Computed values

Calculations on Ga2AlB3N6 [Amm2] (at 3 GPa) with optB88-vdW yield a calculated VBM–CBM gap of 2.34 eV.
Calculations on antiperovskite Sr3SnO [Pm-3m] (-3% uniaxial strain along [110]) with PBE+D2 yield a calculated VBM–CBM gap of 0.00 eV.
Calculations on Ca2Si3C [R32] (+2.4% uniaxial strain along [1-100]) with r2SCAN yield a calculated VBM–CBM gap of 0.00 eV.
Calculations on CuAu-I ordered InGaAs2 [P-4m2] with HSE06 yield a calculated VBM–CBM gap of 0.71 eV. When Ga0.5In0.5As (alloy, F-43m) is measured, the band gap is 0.75 eV.
Calculations on AlGa2P3O12 [C2] (+3% uniaxial strain along [010]) with HSE06@PBE yield a calculated VBM–CBM gap of 6.50 eV.
With GW (G₀W₀@PBE), we obtain for Ru4GeSi3 [R3] (+2.4% uniaxial strain along [0001], other dimensions held) (remark: doubtful: the step to a band edge, which was taken from another method's bands, may not hold here) a calculated VBM–CBM gap of 0.27 eV.
With PBE, we obtain for Al3InN4 [Pm-3m] a calculated VBM–CBM gap of 1.79 eV.
With r2SCAN, we obtain for Mo8Se3Te [P3m1] a calculated VBM–CBM gap of 0.00 eV.
With PBE, we obtain for Ta3Nb3Ge2 [R32] (-1.5% uniaxial strain along [0001]) a calculated VBM–CBM gap of 0.00 eV.
With PBE0, we obtain for SnPtS4 [P-3m1] (+2.25% biaxial strain in the (0001) plane) a calculated VBM–CBM gap of 1.66 eV.
Calculations on InGa2AlO6 [R3] (+1.5% uniaxial strain along [0001]) with PBEsol yield a calculated VBM–CBM gap of 2.61 eV.
With HSE06@PBE, we obtain for Al2PSb [F-43m] a calculated VBM–CBM gap of 0.94 eV.
With PBE, we obtain for CoPtGeSi [Pmn21] (on the lattice of CoNiGeSi) a calculated VBM–CBM gap of 0.00 eV.
With LDA, we obtain for BaSnS2 [P21/c] (+2% biaxial strain in the (010) plane) a calculated VBM–CBM gap of 1.63 eV. In the lab, unstrained BaSnS2 (monoclinic, P21/c) shows a band gap of 2.4 eV.
With r2SCAN, we obtain for HAlO2 [Pa-3] (+0.8% uniaxial strain along [001]) a calculated VBM–CBM gap of 6.38 eV.
With HSE06@PBE, we obtain for Na2PdC2 [P-3m1] (at 10 GPa) a calculated VBM–CBM gap of 1.18 eV. In experiments on Na2PdC2 (P-3m1) at ambient pressure, the smallest direct gap is 2.09 eV (powder, diffuse reflectance).
Calculations on Ga4Se3S [P3m1] (P3m1 order with 17% unlike pairs) with HSE06@PBE yield a calculated VBM–CBM gap of 1.67 eV.
With PBE, we obtain for HfMoC2 [P4/mmm] (on the lattice of TaMoC2) a calculated VBM–CBM gap of 0.00 eV.
With HSE06@PBE, we obtain for In2GaAlN4 [Cm] (+0.75% uniaxial strain along [100]) a calculated VBM–CBM gap of 1.73 eV.
Calculations on Cd2Sb2O7 [Fd-3m] with PBEsol yield a calculated VBM–CBM gap of 0.55 eV.
With PBE+SOC, we obtain for ZrTi2VC4 [Pmmm] a calculated VBM–CBM gap of 0.00 eV.
Calculations on Hg4SSeTe2 [Pmm2] with PBEsol yield a calculated VBM–CBM gap of 0.00 eV.
Calculations on AuLiTe4 [P2/c] (on the lattice of AuAgTe4) with PBE+rVV10L (remark: doubtful: so small a gap may close between the k-points) yield a calculated VBM–CBM gap of 0.03 eV.
Calculations on sodium hexafluorogallate [Fm-3m] (on the lattice of Na3InF6) with SCAN yield a calculated VBM–CBM gap of 5.88 eV.